When cubic GePd2Si (Fm-3m) is calculated with GGA-PBEsol, the lowest zone-centre optic mode frequency (negative when imaginary) is 109.0 1/cm. We ran r2SCAN+D3(BJ) on Li4NI (P4/nmm) and found that its lowest zone-centre optic mode frequency (negative when imaginary) is -224.9 1/cm. We ran BLYP on tetragonal CrTi4 (I4/m) and found that its theoretical bandgap energy is 0.0 eV. When trigonal AuRhSn2 (P-3m1) is calculated with HSE12, the theoretical bandgap energy is 0.0 eV. When rhombohedral NiPt (R-3m) (under biaxial strain of +1% in the (11-20) plane) is calculated with LDA+SOC, the theoretical bandgap energy is 0.0 eV. Experiment gives unstrained Pt0.5Ni0.5 (alloy, disordered fcc, Fm-3m) a band gap of 0 eV (a metal, no gap). We ran GGA-PBEsol on rhombohedral CsSeTeY (R3m) and found that its static dielectric constant κ is 13. When cubic AlPbPt (F-43m) is calculated with PBEsol+SOC, the electronic density of states near the Fermi level (within about 0.2 eV) is 0.315 states/eV per atom and the Fermi-surface average of vF is 9.168 10⁵ m/s. We ran PET-MAD-S 1.6 (machine-learned potential) on monoclinic Ag2NiO4Pd (P2/m) (under biaxial strain of +2% in the (001) plane) and found that its lowest zone-centre optic mode frequency (negative when imaginary) is -92.08 1/cm. When monoclinic Cu2HgSSeSiTe2 (Cm) (applied [001]–[010] shear of +2.4%) is calculated with r²SCAN (remark: without LO-TO splitting), the top zone-centre optical mode is 470 1/cm. When trigonal CdHg5Se3Te3 (P3m1) is calculated with r²SCAN, the formation energy is -0.3 eV atom⁻¹. We ran PET-OMat-S (machine-learned potential) on ZrTaNb (I4mm) and found that its polycrystalline shear modulus in the Voigt-Reuss-Hill approximation is 28.84 GPa, its Young's modulus (Voigt–Reuss–Hill average) is 80.38 GPa, its elastic modulus C11 is 186.6 GPa, its elastic modulus C12 is 90.14 GPa, its elastic modulus C13 is 98.32 GPa and its elastic modulus C33 is 187.8 GPa. When orthorhombic CaMgTe5Zn3 (Imm2) is calculated with rVV10, the formation energy is -0.7 eV atom⁻¹. When ZrS2Br2 (C2/m) (+2% biaxial strain in the (001) plane) is calculated with BEEF-vdW, the cell volume per atom is 30 Å3/atom. When monoclinic Co5Si (P2/m) is calculated with GGA-PBEsol (remark: doubtful: it relaxed to a cell whose proportions differ from the given one's by over 8%), the magnetic moment is 1.0 μ_B/atom. When monoclinic CGe3SiSn3 (Pm) is calculated with HSE (remark: doubtful: it includes the strain energy of another functional's geometry), the formation energy is 0.5 eV atom⁻¹. We ran r²SCAN on cubic BP and found that its cell volume per atom is 12 Å3/atom. When BP (F-43m) is measured, the volume is 11.77 Å³/atom (diffraction).